DFT results

Formula	Space group	Case	lab value	Functional	Remark	Calculated band gap [eV]
In2Ga2AlSb2As3	Cm	-	-	TPSS	doubtful: so small a gap may close between the k-points	0.1
SnSe₂O₆	P2₁/c	-	-	B3LYP	-	5.1
Ca₂Cl₃Br	P6̄m2	(112̄0) facet, d_slab = 4.7 Å	-	PBE0@PBE	-	6.7
alpha-GeSe	-	two-dimensional (2D) nanosheet, 2 monolayers	GeSe (Pnma): band gap 1.26 eV (nanostructure, 4 layers, diffuse reflectance)	HSE03	-	1.3
Bi2Te2S	R-3m	sheet, 1 layer	bulk Bi2Te2S (R-3m): band gap 0.22 eV (polycrystal, from the Seebeck coefficient against temperature)	HSE06@PBE	-	1.5
H₄NBr	P4̄3m	-	-	PBE0@PBE	-	6.2
gahnite (ZnAl₂O₄)	-	-	-	DFT-PBEsol	-	3.9
Cd2InSbS4Br2	Cm	-	-	DFT-PBEsol	-	1.2